full-Heusler SnCo2Mn, +0.5% equibiaxial strain in (111) | BLYP | net magnetic moment μ: 1.25 μB per atom [measured: unstrained SnCo2Mn (Fm-3m): saturation moment per atom 1.27 μB (saturation magnetisation)]
trigonal MoTaCN (space group P3m1), P3m1-ordered, unlike-pair fraction 6% | r2SCAN | cell volume per atom: 10.7 Å³ per atom
triclinic Ge8H26Al2N4 (space group P-1) | r2SCAN+rVV10 | ρ: 2.416 g/cm^3 | average nearest-neighbor distance: 1.566 Å | a: 7.187 Å | b lattice parameter: 7.355 Å | lattice constant c: 9.894 Å | average distance from the Ge site to its 3 nearest neighbors: 1.527 Å
trigonal AlSc4YN6 (space group P3m1) | MACE-MPA-0 (machine-learned potential) | cell volume per atom: 11.5 Å³ per atom
HfSi5N8 (space group I-4) | PBEsol | cell volume per atom: 10.5 Å³ per atom
trigonal Ge3Cl4Br2 (space group P-3m1) | SCAN+rVV10 | electron band mass: 0.55 m₀
triclinic NO2 (nitrogen dioxide) (space group P-1), at 3 GPa | LDA | cell volume per atom: 9.7 Å³ per atom [measured: NO2 (P21/c) at ambient pressure: volume 13.54 Å³/atom (228 K, diffraction)]
rhombohedral In4CdSb4Se (space group R3m) | HSE06 | theoretical smallest valence-to-conduction band gap at the same k-point: 0.308 eV
hexagonal MnCo4Fe (space group P6/mmm) | PBEsol | ρ: 8.783 g/cm^3 | average nearest-neighbor distance: 2.328 Å | a: 3.986 Å | lattice constant c: 4.762 Å | average distance from the Mn site to its 14 nearest neighbors: 2.561 Å
orthorhombic TaSe5 (space group Cmcm), +0.5% equibiaxial strain in (100) | r2SCAN+D3(BJ) | cell volume per atom: 24.9 Å³ per atom
tetragonal Pt2CoCr (space group P4/mmm), +4.5% equibiaxial strain in (001) | MACE-MPA-0 (machine-learned potential) | cell volume per atom: 14.5 Å³ per atom [measured: unstrained Pt2CoCr (P4/mmm): volume 13.66 Å³/atom (diffraction)]
trigonal Ta3W2Nb4 (space group P-3m1), in the unit cell of Nb4W2Mo3 | PBEsol (remark: doubtful) | mean density of states in a window of roughly ±0.2 eV centred on E_F: 0.926 states/eV per atom